When LaNiO3 in P4/mbm is calculated with GGA-PBEsol (remark: doubtful), the mean atomic volume is 10.9 Å³/atom. Measurements on LaNiO3 (R-3c) find a volume of 11.25 Å³/atom (diffraction).

When niobium diselenide in C2/m, monoclinic is calculated with rev-vdW-DF2, the mean atomic volume is 21.5 Å³/atom. When NbSe2 (P-6m2) is measured, the volume is 22.24 Å³/atom (diffraction).

When Mn$_2$Fe$_3$Ni$_2$ in I4mm, tetragonal ((110)-plane biaxial strain: -3%, cell clamped out of plane) is calculated with MACE-MPA-0 (machine-learned potential), the E$_{strain}$ is 24.21 meV atom⁻¹ and the average in-plane stress (σ$_{xx}$ + σ$_{yy}$)/2 (tensile > 0) is -12.40 GPa.

We ran HSE06 on AlAuB$_4$ in P6/mmm, hexagonal (with the lattice vectors of MgAuB$_4$) and found that its average DOS within approximately ±0.2 eV of the Fermi level is 0.101 states/eV per atom.

When GeBi$_4$STe$_6$ in P-3m1, trigonal is calculated with LDA, the average electron effective mass is 0.20 m_0.

When Rb2PdH6 in Fm-3m is calculated with LDA+SOC, the minimum optical phonon frequency ω$_{min}$ at the Γ point (imaginary modes negative) is 80.75 cm⁻¹.

We ran PET-OMat-S (machine-learned potential) on Nb$_2$TaC$_2$ in C2/c, monoclinic and found that its minimum optical phonon frequency ω$_{min}$ at the Γ point (imaginary modes negative) is 140.7 cm⁻¹.

We ran GGA-PBEsol on antiperovskite Ca$_3$SnO (-0.75% equibiaxial strain in (110)) and found that its mean atomic volume is 21.6 Å³/atom. In experiments on unstrained Ca3SnO (Pm-3m), the volume is 22.59 Å³/atom (diffraction).

We ran GGA-PBEsol on CoNi$_3$ in I4/mmm, tetragonal (with the lattice vectors of PtNi$_3$) and found that its magnetic moment is 0.95 μB/atom. In the lab, unstrained CoNi3 (Fm-3m) shows a saturation moment per atom of 0.9 μB (extrapolated to 0 K and infinite field, magnetic induction).

When CH3Cl3Sn in Pnma is calculated with DSH, the calculated E$_{gap}$ is 7.17 eV.

We ran MS1 on cubic perovskite TlNiF$_3$ in Pm-3m, cubic and found that its largest local spin magnetic moment μ$_{spin}$ is 1.741 Bohr magnetons.

We ran MS-B86bl on C54 titanium disilicide in Fddd, orthorhombic (shear strain of +0.75% between the [100] and [001] directions) and found that its average DOS within approximately ±0.2 eV of the Fermi level is 0.354 states/eV per atom, its E$_{strain}$ is 0.275 meV atom⁻¹ and its shear stress component is 0.809 GPa.